Calculated properties

- BaCuSn [P6̄m2], using the BaAuSn cell parameters: DFT (PBEsol) (remark: without LO-TO splitting) top optical phonon 120 cm-1
- AlGa₂P₂Sb [I4̄m2]: SCAN energy of formation -0.4 eV/atom
- HgTe [F-43m]: DFT (r2SCAN) volume 36 Å³/atom; vs lab value: volume 33.70 Å³/atom (diffraction)
- BaB2HfO6 [R-3]: DFT (r2SCAN) (remark: doubtful: two programs disagree under PBEsol) hole mass (harmonic mean over directions) 3.357 m_e